How well do first-principles methods describe Bi2AlSe2BrCl4 (P-1)?

Volume
- calculated, r2SCAN+rVV10: 27.71 Å³/atom
- expt.: 28.38 Å³/atom (293 K, diffraction)